Calculated properties

Q: What does PBE give for cubic Mn₃NRh (#221) (remark: without LO-TO splitting)?
A: The highest zone-center phonon frequency is 557 cm⁻¹.

Q: What does PET-MAD-S 1.6 (machine-learned potential) give for SiGe7 (Amm2) (+1% uniaxial strain along [010]) (remark: without LO-TO splitting)?
A: The highest zone-center phonon frequency is 378 cm⁻¹.

Task: estimate the PBE result for hexagonal La₂P₂TeZn (#187) (remark: without LO-TO splitting).
Answer: highest zone-center phonon frequency 417 cm⁻¹

Q: What does PBEsol give for trigonal CrIn₂O₆ (#162) (remark: without LO-TO splitting)?
A: The highest zone-center phonon frequency is 736 cm⁻¹.

Task: estimate the PET-MAD-S 1.6 (machine-learned potential) result for hexagonal GaZr (#187) (remark: without LO-TO splitting).
Answer: highest zone-center phonon frequency 248 cm⁻¹

Task: estimate the PET-OMat-S (machine-learned potential) result for rock-salt SSr (#225) (remark: without LO-TO splitting).
Answer: highest zone-center phonon frequency 172 cm⁻¹
In experiments on it, the zone-centre TO phonon is 185 cm⁻¹.

Task: estimate the LDA result for trigonal Cd₂STe (#156) (+1% biaxial strain in the (0001) plane) (remark: without LO-TO splitting).
Answer: highest zone-center phonon frequency 263 cm⁻¹

Task: estimate the PET-OMAD-S (machine-learned potential) result for monoclinic HfSi₄TaTi₂ (#6) (remark: without LO-TO splitting).
Answer: highest zone-center phonon frequency 447 cm⁻¹

Q: What does PBE give for B2 MnNi (+1% biaxial strain in the (001) plane) (remark: without LO-TO splitting)?
A: The highest zone-center phonon frequency is 242 cm⁻¹.

Task: estimate the MACE-MPA-0 (machine-learned potential) result for GeNbCSn (P3m1) (remark: without LO-TO splitting).
Answer: highest zone-center phonon frequency 511 cm⁻¹

Task: estimate the GFN1-xTB (tight binding) result for ZB AsIn (+1.5% biaxial strain in the (110) plane) (remark: without LO-TO splitting).
Answer: highest zone-center phonon frequency 223 cm⁻¹
Experiment gives unstrained AsIn (zinc blende, F-43m) a highest zone-centre phonon of 218.7 cm⁻¹ (300 K, micro-Raman backscattering).

Task: estimate the Stillinger-Weber (force field) result for cubic HgTe (#216) (remark: without LO-TO splitting).
Answer: highest zone-center phonon frequency 171 cm⁻¹
In experiments on HgTe (zinc blende, F-43m), the highest zone-centre phonon is 116 cm⁻¹ (film, 1.5 K, resonant Raman scattering).

Q: What does PBE+D3(BJ) give for trigonal Al₄SSe₃ (#156) (+3% biaxial strain in the (0001) plane, other dimensions held) (remark: without LO-TO splitting)?
A: The highest zone-center phonon frequency is 454 cm⁻¹.

Task: estimate the MACE-MPA-0 (machine-learned potential) result for TiAlCu2 (P4mm) (remark: without LO-TO splitting).
Answer: highest zone-center phonon frequency 293 cm⁻¹

Task: estimate the MACE-MPA-0 (machine-learned potential) result for Co8GeSi7 (R3) (remark: without LO-TO splitting).
Answer: highest zone-center phonon frequency 418 cm⁻¹

Task: estimate the PBE result for tetragonal O₆Pb₂SnTi (#123) (remark: without LO-TO splitting).
Answer: highest zone-center phonon frequency 702 cm⁻¹

Q: What does optB86b-vdW give for rock-salt CTi (#225) (remark: without LO-TO splitting)?
A: The highest zone-center phonon frequency is 526 cm⁻¹.

Task: estimate the PBEsol+D3(BJ) result for tetragonal Cd₂SeTe (#115) (-3% biaxial strain in the (001) plane) (remark: without LO-TO splitting).
Answer: highest zone-center phonon frequency 191 cm⁻¹

Task: estimate the MACE-MPA-0 (machine-learned potential) result for orthorhombic IrMoPtW (#25) (remark: without LO-TO splitting).
Answer: highest zone-center phonon frequency 184 cm⁻¹

Task: estimate the MACE-MPA-0 (machine-learned potential) result for orthorhombic NbO₄Os (#65) (remark: without LO-TO splitting).
Answer: highest zone-center phonon frequency 599 cm⁻¹

Q: What does PBE give for hexagonal BNi (#194) (remark: without LO-TO splitting)?
A: The highest zone-center phonon frequency is 1013 cm⁻¹.

Task: estimate the MEAM (force field) result for Pt2Mo-type Ni₂V (#71) (-2% uniaxial strain along [100]) (remark: doubtful: it relaxed to a cell whose proportions differ from the given one's by over 8%; without LO-TO splitting).
Answer: highest zone-center phonon frequency 405 cm⁻¹

Q: What does PBEsol give for tetragonal InN₂Sc (#123) (on the lattice of YScN2) (remark: without LO-TO splitting)?
A: The highest zone-center phonon frequency is 466 cm⁻¹.

Q: What does PBEsol give for trigonal AlGa₂N₃ (#156) (remark: without LO-TO splitting)?
A: The highest zone-center phonon frequency is 746 cm⁻¹.

Task: estimate the MACE-MPA-0+D3(BJ) (machine-learned potential) result for K2HgTiTe4 (I-42m) (-1.5% biaxial strain in the (001) plane) (remark: without LO-TO splitting).
Answer: highest zone-center phonon frequency 251 cm⁻¹

Q: What does PBE+D3(BJ) give for CuAu-ordered GaInSb₂ (#115) (+1% biaxial strain in the (001) plane) (remark: without LO-TO splitting)?
A: The highest zone-center phonon frequency is 195 cm⁻¹.

Q: What does PET-MAD-S 1.6+D3(BJ) (machine-learned potential) give for InS (P-6m2) (remark: without LO-TO splitting)?
A: The highest zone-center phonon frequency is 304 cm⁻¹.
Measurements on InS (Pnnm) find a highest zone-centre phonon of 317.6 cm⁻¹ (single crystal, 300 K, Raman scattering).

Task: estimate the PET-OMAD-S (machine-learned potential) result for zinc-blende GaP (#216) (+2% biaxial strain in the (110) plane) (remark: without LO-TO splitting).
Answer: highest zone-center phonon frequency 339 cm⁻¹
As measured, unstrained GaP (F-43m) has a highest zone-centre phonon of 366 cm⁻¹ (300 K, infrared reflectivity).

Task: estimate the PBEsol result for rhombohedral CdF₄Sr (#166) (at 8 GPa) (remark: without LO-TO splitting).
Answer: highest zone-center phonon frequency 371 cm⁻¹

Task: estimate the PBE+D3(BJ) result for hexagonal AlBNSb (#187) (remark: doubtful; without LO-TO splitting).
Answer: highest zone-center phonon frequency 940 cm⁻¹

Q: What does PET-OMat-S (machine-learned potential) give for cubic C (#227) (+0.5% biaxial strain in the (111) plane) (remark: without LO-TO splitting)?
A: The highest zone-center phonon frequency is 1246 cm⁻¹.
When unstrained C (diamond, Fd-3m) is measured, the highest zone-centre phonon is 1332 cm⁻¹ (single crystal, Raman).

Task: estimate the MACE-MPA-0 (machine-learned potential) result for cubic perovskite BaMoO3 (Pm-3m) (+1% biaxial strain in the (110) plane) (remark: without LO-TO splitting).
Answer: highest zone-center phonon frequency 432 cm⁻¹